| compound | space group | theory | theoretical energy band gap [eV] | measured |
|---|---|---|---|---|
| hexagonal Al$_{6}$B$_{5}$O$_{15}$F$_{3}$ | P6$_{3}$/m, No. 176 | HSE06 | 8.22 | - |
| monoclinic FeK$_{3}$O$_{3}$ | C2/m, No. 12 | HSE06 | 3.65 | - |
| monoclinic Sc$_{6}$Te$_{3}$SeS$_{2}$ | C2/m, No. 12 | HSE06 | 0.00 | - |
| rhombohedral RhCdBi$_{2}$O$_{6}$ | R3, No. 146 | HSE06 | 0.11 | - |
| tetragonal Pt$_{3}$LaSb | I4mm, No. 107 | HSE06 | 0.00 | - |
| monoclinic Mo$_{10}$Rb$_{3}$O$_{30}$ | C2/m, No. 12 | HSE06 | 0.00 | - |
| monoclinic ZrY$_{2}$K$_{2}$S$_{6}$ | C2/m, No. 12 | HSE06 | 2.83 | - |
| rhombohedral CrScAs$_{2}$ | R$\bar{3}$m, No. 166 | HSE06 | 0.00 | - |
| trigonal CaGeF$_{6}$ | P312, No. 149 | r2SCAN | 7.41 | - |
| tetragonal AgLaAsO | P4/nmm, No. 129 | HSE06 | 0.00 | - |
| ZnCoF5 | P21/c | HSE06 | 4.15 | - |
| tetragonal In$_{5}$AgS$_{8}$ | P$\bar{4}$2m, No. 111 | HSE06 | 1.70 | In5AgS8 (alloy, Fd-3m): band gap 1.9 eV (20 K, optical absorption edge) |
| rhombohedral HfIn$_{3}$Y$_{3}$Se$_{8}$ | R$\bar{3}$m, No. 166 | HSE06 | 0.63 | - |
| triclinic Rb$_{2}$Cu(H$_{2}$P$_{2}$O$_{7}$)$_{2}$·2H$_{2}$O | P$\bar{1}$, No. 2 | HSE06 | 4.57 | - |
| monoclinic ZnCa$_{2}$F$_{6}$ | P2$_{1}$/c, No. 14 | HSE06 | 7.95 | - |
| rhombohedral barium fluorosilicate | R$\bar{3}$m, No. 166 | HSE06 | 10.17 | - |
| orthorhombic V$_{2}$MgO$_{4}$ | Pbcm, No. 57 | HSE06 | 2.69 | - |
| BiSn3Se6 | P21/m | HSE06 | 0.00 | - |
| orthorhombic Ir$_{5}$RhFe$_{6}$ | Cmmm, No. 65 | r2SCAN | 0.00 | - |
| monoclinic Sn$_{2}$CrF$_{6}$ | C2/c, No. 15 | r2SCAN+U+rVV10 | 1.80 | - |
| rhombohedral Mn$_{3}$GeCl$_{8}$ | R$\bar{3}$m, No. 166 | HSE06 | 4.34 | - |
| orthorhombic TiCr$_{3}$La$_{3}$BaO$_{12}$ | Pmmm, No. 47 | r2SCAN+U | 2.20 | - |
| tetragonal ordered Zr$_{0.5}$Ti$_{0.5}$Pt$_{3}$ | P4/mmm, No. 123 | r2SCAN | 0.00 | - |
| monoclinic magnesium oxalate | P2$_{1}$/c, No. 14 | HSE06 | 5.30 | - |